First-principles data

[r2SCAN+rVV10] m-tantalum trisulfide(10-1), top layer S, then 2 S: work function = 4.87 eV
[DFT (r2SCAN)] Ca3Ni4Ga4 [I-43m], (100) surface, ending in 2 Ni over 2 Ga: work function = 4.35 eV
[DFT (r2SCAN)] Mn12Sm2P7(21-30) [P-6], top layer Mn, then MnP, Mn, P, Mn, MnP, Mn, Mn and SmMnP: work function = 3.67 eV
[DFT (r2SCAN)] Pt3CaP(001) [P4/nmm], top layer P, then 4 Pt: work function = 5.38 eV
[DFT (r2SCAN)] Al20Cr2Ca(111) [Fd-3m], top layer 3 Al, then 3 Al and 6 Al: work function = 4.40 eV
[DFT (r2SCAN)] YRuSi [Pnma], (101) surface, ending in Y over YSi: work function = 2.90 eV
[DFT (r2SCAN)] InAgBaGe2(101) [I-4m2], top layer a half layer of Ba, then Ag: work function = 2.23 eV
[DFT (r2SCAN)] Cu3Mn(101) [I4/mmm], top layer Cu, then Cu and Cu: work function = 4.21 eV
[DFT (r2SCAN)] InNi2Gd2(001) [Cmmm], top layer 2 Gd, then Ni2In: work function = 3.02 eV
[r2SCAN+rVV10] 1T-nickel ditelluride(0001) [P-3m1], top layer Te, then Ni: work function = 4.72 eV [expt.: work function 4.5 eV (single crystal, (0001) face, 300 K, low-energy cutoff in two-photon photoemission)]
[DFT (r2SCAN)] RhTmGe(101) [Pnma], top layer Tm2Ge, then Rh: work function = 3.16 eV
[DFT (r2SCAN)] PdSr2(101) [Pnma], top layer Sr, then Sr: work function = 2.54 eV
[DFT (r2SCAN)] Cu2Si(110) [Immm], top layer Cu2Si, then Cu2Si: work function = 4.65 eV
[DFT (r2SCAN)] Rh2ZnGe [Fm-3m], (111) surface, ending in half a plane of Zn over Rh: work function = 4.23 eV
[DFT (r2SCAN)] Ni2HfSi2(101) [I4/mmm], top layer a half layer of Hf, then Ni: work function = 4.00 eV
[DFT (r2SCAN)] Mo3VZr2(01-12) [R-3m], top layer Zr, then 2 Mo: work function = 3.48 eV
[DFT (r2SCAN)] PtSe(100) [P42/mmc], top layer a half layer of PtSe2, then Pt: work function = 5.50 eV
[DFT (r2SCAN)] Ti2HfN(110) [Cmmm], top layer Hf, then Ti: work function = 3.30 eV
[DFT (r2SCAN)] CuV2S4 [Fd-3m], (311) surface, ending in 2 S (out of 3 S) over S: work function = 5.51 eV
[DFT (r2SCAN)] WTa3(010) [Cmcm], top layer WTa3, then WTa3: work function = 4.80 eV
[DFT (r2SCAN)] Ga2AuSc2(100) [P4/mbm], top layer a half layer of Au, then Ga: work function = 4.21 eV
[DFT (r2SCAN)] Mg2Pd3Sn [P-3m1], (0001) surface, ending in Pd over Sn: work function = 4.40 eV
[DFT (r2SCAN)] beta-Ta [P42/mnm], (001) surface, ending in half a plane of Ta over 11 Ta: work function = 3.92 eV [expt.: Ta (Im-3m): work function 4.15 eV (single crystal, (001) face)]
[DFT (r2SCAN)] YPd5As [P4/mmm], (100) surface, ending in half a plane of YPd2 over Pd3As: work function = 3.97 eV